DFT results

Crystal & Symmetry & Case & Functional & Remark & Result & experiment \\
\hline
CuWO3F2 & P21/m & Ag substituting for Cu, 1 in 4 & r2SCAN meta-GGA & - & largest on-site spin moment 0.774 Bohr magnetons & - \\
(110) thortveitite-type manganese(II) diarsenate surface & - & 15.7 Å thick layer & BLYP+U & not the ground state & largest on-site spin moment 4.649 Bohr magnetons & - \\
O6 Os1 Rh1 Sr2 & R$\bar{3}$ & - & HSE06 hybrid DFT & - & largest on-site spin moment 2.078 Bohr magnetons & - \\
Pb4CdSTe4 & C2/m & neutral Pb vacancy (next to 6 Te), 30-atom cell & DFT-LDA & - & largest on-site spin moment 0.001 Bohr magnetons & - \\
Cu1 Mn1 Se3 Sr1 & P2$_{1}$/m & - & HISS & - & largest on-site spin moment 4.272 Bohr magnetons & - \\
FeSbTe & P21/c & (001) surface, 5.9 Å film & r2SCAN meta-GGA & - & largest on-site spin moment 2.613 Bohr magnetons & - \\
Bi1 Gd1 O3 & Cm & - & GAM & - & largest on-site spin moment 6.752 Bohr magnetons & - \\
Bi2 Mn1 O6 Zn1 & R3 & - & DFT-LDA & - & largest on-site spin moment 2.575 Bohr magnetons & - \\
wolframite-type ScNbO4 & P2/c & Ba substituting for Nb, 1 in 4 & DFT (PBEsol) & - & largest on-site spin moment 0.444 Bohr magnetons & - \\
(010) Cl1 H2 Nd1 O2 surface & P2$_{1}$/m & 3.8 Å thick layer & HSE06 hybrid DFT & - & largest on-site spin moment 2.881 Bohr magnetons & - \\
Zn3Mo2O9 & P21/m & H substituting for O (site 7 of 7), 1 in 18 & r2SCAN+rVV10 & doubtful: the result may have an error that comes from the set-up or the analysis & largest on-site spin moment 0.453 Bohr magnetons & - \\
Cs4RuO4 & I4/m & (100) surface, 8.5 Å film & r2SCAN+D3(BJ) & not the ground state & largest on-site spin moment 1.103 Bohr magnetons & - \\
HNiOCl & R3m & (010) surface, 4.9 Å film & HSE06 hybrid DFT & doubtful: the result may have an error that comes from the set-up or the analysis & largest on-site spin moment 1.711 Bohr magnetons & - \\
AmOBr & - & sheet & DFT (PBEsol) & - & largest on-site spin moment 5.304 Bohr magnetons & - \\
Fe2 Mn1 Ni2 & P4/mmm & iron-site chromium (next to 4 Fe, 4 Mn and 4 Ni), 12.5% Cr doping & MS0 & - & largest on-site spin moment 3.633 Bohr magnetons & - \\
Ba2CuAuO4 & P4/mmm & neutral Cu vacancy, 32-atom cell & r2SCAN meta-GGA & - & largest on-site spin moment 0.255 Bohr magnetons & - \\
F5 K2 Mo1 O1 & I4mm & - & r2SCAN meta-GGA & - & largest on-site spin moment 0.893 Bohr magnetons & - \\
(010) Cr1 La1 O1 Se2 surface & C2/m & 5.8 Å thick layer & r2SCAN meta-GGA & - & largest on-site spin moment 3.599 Bohr magnetons; density of states N(E) averaged over approximately E$_{F}$ ± 0.2 eV 0.127 states/eV per atom; spin polarisation of the electronic states near the Fermi level 100 % & - \\
Ruddlesden-Popper SrGd$_{2}$Al$_{2}$O$_{7}$ & - & - & MVS & - & largest on-site spin moment 6.754 Bohr magnetons & - \\
InCrBF6 & P1 & - & LDA+U & - & largest on-site spin moment 3.700 Bohr magnetons & - \\
In2 Mn1 Ni1 O6 & P2$_{1}$/c & - & HSEsol & - & largest on-site spin moment 2.825 Bohr magnetons & ordered moment = 3 μB (for Mn, 1.5 K, neutron powder diffraction) \\
Cr1 Sb1 Se1 & P2$_{1}$3 & - & mBJ & - & largest on-site spin moment 2.932 Bohr magnetons & - \\
F6 Ni3 O6 Sb4 & I$\bar{4}$3m & oxygen-site nitrogen, 1 out of 12 & r2SCAN meta-GGA & not the ground state & largest on-site spin moment 1.750 Bohr magnetons & - \\
F6 Mo1 Zn1 & C2/m & - & HLE17 & - & largest on-site spin moment 1.799 Bohr magnetons & - \\